Calculated properties

Crystal, Space group, Theory, ΔE_f [eV/atom], expt.
orthorhombic Mo-Co-Rh compound Mo2Co3Rh3, "Amm2, orthorhombic", DFT (r2SCAN), -0.06, -
Fe3Co, Cmmm, DFT (r2SCAN), -0.08, -
orthorhombic Ca-Au compound CaAu, "Pnma, orthorhombic", DFT (r2SCAN), -0.85, -
monoclinic C5NZr6, "C2/m, monoclinic", DFT (r2SCAN), -1.20, -
tetragonal Ba2Cu2O11Tb2Ti2, "P4/mmm, tetragonal", r²SCAN+U, -2.97, -
Sr21In8Pb7, Fm-3m, DFT (r2SCAN), -0.65, -
Ca2BiRhO6, P21/c, DFT (r2SCAN), -1.93, -
hexagonal ordered HfSb0.25As0.5P0.25, "P-6m2, hexagonal", DFT (r2SCAN), -1.06, -
triclinic B10O21Pb6, "P-1, triclinic", DFT (r2SCAN), -2.21, -
Sc3RuAl3Ge2, P-62m, DFT (r2SCAN), -0.85, -
orthorhombic Ag-Au-Ga compound Ag3Au3Ga2, "Cmcm, orthorhombic", DFT (r2SCAN), -0.08, -
monoclinic C2H6Cd, "P2_1/c, monoclinic", r²SCAN+rVV10, -0.02, -
cubic Au2NOTi6, "Fm-3m, cubic", DFT (r2SCAN), -1.29, -
Rb4CuAuAs2, C2/m, r²SCAN+rVV10, -0.50, -
orthorhombic magnesium titanium oxide Mg2TiO4, "Pbam, orthorhombic", DFT (r2SCAN), -3.10, "Mg2TiO4 (alloy, Fd-3m): formation enthalpy = -2163 kJ/mol, or -3.203 eV/atom (298 K, quoted from thermochemical tables)"
monoclinic cesium telluride CsTe4, "P2_1/c, monoclinic", r²SCAN+rVV10, -0.48, -
triclinic C14H16F2O2, "P-1, triclinic", r²SCAN+rVV10, -0.29, -
tetragonal cerium thorium oxide Ce4ThO9, "I-4, tetragonal", r²SCAN+U, -3.89, -
monoclinic Sr-Ag-Zn compound Sr6AgZn2, "C2/m, monoclinic", DFT (r2SCAN), -0.11, -
tetragonal AlFGeSr, "P4/nmm, tetragonal", DFT (r2SCAN), -1.90, -
rhombohedral sodium nickel rhodium fluoride Na2NiRh3F12, "R-3m, rhombohedral", r²SCAN+U, -2.04, -
cubic Nb, "Im-3m, cubic", DFT (r2SCAN), 0.00, -
cubic chromium rhodium nitride Cr3RhN, "Pm-3m, cubic", DFT (r2SCAN), -0.34, -
tetragonal Pd-Pt-Cu compound Pd15PtCu4, "P4/mmm, tetragonal", DFT (r2SCAN), -0.05, -